First-principles data

Calculations on TiO2 (space group P6222) (-2% biaxial strain in the (10-10) plane) with DFT (PBE) yield a lowest optical phonon frequency at Γ (imaginary shown as negative) of -48.89 cm-1, a relative permittivity ε_r (electronic contribution, averaged over directions) of 3.656 and a long-wavelength refractive index n_∞ averaged over polarisation directions of 1.912. As measured, unstrained TiO2 (phase not stated) has a refractive index of 2.71 (polymorph). As measured, unstrained TiO2 (rutile, P42/mnm) has an electronic permittivity of 7.3 (square of refractive index).

With DFT (PBE), we obtain for Cd4S3Se (space group P3m1) (-1.5% biaxial strain in the (0001) plane, other dimensions held) a lowest optical phonon frequency at Γ (imaginary shown as negative) of 30.57 cm-1.

With DFT (PBEsol), we obtain for AlGa3P4 (space group #25) (shear strain of +1.12% between the [100] and [010] directions) a lowest optical phonon frequency at Γ (imaginary shown as negative) of 90.03 cm-1, a relative permittivity ε_r (electronic contribution, averaged over directions) of 10.04 and a long-wavelength refractive index n_∞ averaged over polarisation directions of 3.168.

Calculations on Al5Cu (space group #164) with DFT (PBEsol) yield a lowest optical phonon frequency at Γ (imaginary shown as negative) of 19.29 cm-1.

Calculations on monoclinic HfO2 with DFT (LDA) yield a lowest optical phonon frequency at Γ (imaginary shown as negative) of 125.7 cm-1, a relative permittivity ε_r (electronic contribution, averaged over directions) of 4.920 and a long-wavelength refractive index n_∞ averaged over polarisation directions of 2.218. Experimentally, HfO2 (monoclinic, P21/c) has a refractive index of 2.01 (film, at 550 nm, spectroscopic ellipsometry). Experimentally, HfO2 (phase not stated) has an electronic permittivity of 4 (from refractive index squared).

Calculations on a two-dimensional structure of Mo3S4Se2 (biaxially strained in plane by -0.5%) with Stillinger-Weber (force field) yield a lowest optical phonon frequency at Γ (imaginary shown as negative) of 109.0 cm-1.

Calculations on PbSnSTe (space group R3m) (at 1 GPa) with PET-OMAD-S (machine-learned potential) yield a lowest optical phonon frequency at Γ (imaginary shown as negative) of 54.41 cm-1.

With PET-OMAD-S+D3(BJ) (machine-learned potential), we obtain for W2S3Se (space group Pmm2) (+2% uniaxial strain along [001], other dimensions held) a lowest optical phonon frequency at Γ (imaginary shown as negative) of 29.92 cm-1.

Calculations on BaO3Sn (space group #221) (under 8 GPa) with PET-OMAD-S+D3(BJ) (machine-learned potential) yield a lowest optical phonon frequency at Γ (imaginary shown as negative) of 142.7 cm-1.

Calculations on CuNi2Ti (space group #225) with EAM (force field) yield a lowest optical phonon frequency at Γ (imaginary shown as negative) of 189.6 cm-1.

With PET-OMAD-S+D3(BJ) (machine-learned potential), we obtain for SiTeZr (space group #129) (-3% [110] uniaxial strain) a lowest optical phonon frequency at Γ (imaginary shown as negative) of 93.89 cm-1.

Calculations on monoclinic Ag3O4V with DFT (PBEsol) yield a lowest optical phonon frequency at Γ (imaginary shown as negative) of 40.94 cm-1.

Calculations on cubic CdF3K (space group #221) with DFT (PBEsol) yield a lowest optical phonon frequency at Γ (imaginary shown as negative) of -46.26 cm-1 and a relative permittivity ε_r (electronic contribution, averaged over directions) of 2.344.

With SevenNet-l3i5 (machine-learned potential), we obtain for HfN2Ti (space group #12) a lowest optical phonon frequency at Γ (imaginary shown as negative) of 121.8 cm-1.

With PET-OMat-S (machine-learned potential), we obtain for Ge2Ni5Pd3Si2 (space group #156) a lowest optical phonon frequency at Γ (imaginary shown as negative) of 49.27 cm-1.

With SevenNet-0 (machine-learned potential), we obtain for wurtzite ZnSe (space group P63mc) a lowest optical phonon frequency at Γ (imaginary shown as negative) of 57.24 cm-1.

Calculations on BaO3Ta (space group #221) with DFT (PBE) yield a lowest optical phonon frequency at Γ (imaginary shown as negative) of 113.0 cm-1.

Calculations on Ca3NAs (space group Pm-3m) (on the lattice of Ca3NP) with PBE+D3 yield a lowest optical phonon frequency at Γ (imaginary shown as negative) of 97.29 cm-1.

Calculations on zinc-blende GeSi (+3.6% (110) biaxial strain, out-of-plane dimension fixed) with Tersoff (force field) yield a lowest optical phonon frequency at Γ (imaginary shown as negative) of 398.0 cm-1.

With rigid-ion Morse (force field), we obtain for GeO4Si (space group #65) (-2% biaxial strain parallel to (001)) a lowest optical phonon frequency at Γ (imaginary shown as negative) of 161.7 cm-1.

Calculations on Cd2HgTe3 (space group I-4m2) (-1.6% biaxial strain in the (001) plane) with Stillinger-Weber (force field) yield a lowest optical phonon frequency at Γ (imaginary shown as negative) of 51.73 cm-1.

Calculations on Co2MnPd2 (space group #160) with PET-OMat-S (machine-learned potential) yield a lowest optical phonon frequency at Γ (imaginary shown as negative) of 59.00 cm-1.

Calculations on LaLuO3 (space group P3m1) (-0.8% biaxial strain in the (0001) plane) with DFT (PBE) yield a lowest optical phonon frequency at Γ (imaginary shown as negative) of 94.10 cm-1.

With PET-OMAD-S (machine-learned potential), we obtain for Cd4S2SeTe (space group #65) a lowest optical phonon frequency at Γ (imaginary shown as negative) of -26.31 cm-1.

With DFT (LDA), we obtain for hexagonal-diamond Ge (space group P63/mmc) (+0.5% uniaxial strain along [11-20]) a lowest optical phonon frequency at Γ (imaginary shown as negative) of 53.35 cm-1.

With DFT (PBE), we obtain for AlCoRuTa (space group #99) (+1.5% biaxial strain parallel to (001)) a lowest optical phonon frequency at Γ (imaginary shown as negative) of 130.4 cm-1.

Calculations on GaInTe2 (space group #187) with PBE+D3(BJ) yield a lowest optical phonon frequency at Γ (imaginary shown as negative) of 18.41 cm-1.

Calculations on Pb5SSe4 (space group #71) with PET-MAD-S 1.6 (machine-learned potential) yield a lowest optical phonon frequency at Γ (imaginary shown as negative) of -45.81 cm-1.

Calculations on O4ScTa (space group #115) with DFT (r2SCAN) yield a lowest optical phonon frequency at Γ (imaginary shown as negative) of -139.1 cm-1.

With MACE-MPA-0+D3(BJ) (machine-learned potential), we obtain for AsB3InN3 (space group #25) (remark: doubtful: it relaxed to a cell whose proportions differ from the given one's by over 8%) a lowest optical phonon frequency at Γ (imaginary shown as negative) of -148.1 cm-1.

Calculations on FHY (space group #216) (under 8 GPa) with MACE-MPA-0 (machine-learned potential) yield a lowest optical phonon frequency at Γ (imaginary shown as negative) of 222.0 cm-1.

Calculations on CaLiMg2 (space group #123) (+1.2% biaxial strain parallel to (001)) with DFT (PBEsol) yield a lowest optical phonon frequency at Γ (imaginary shown as negative) of 155.4 cm-1.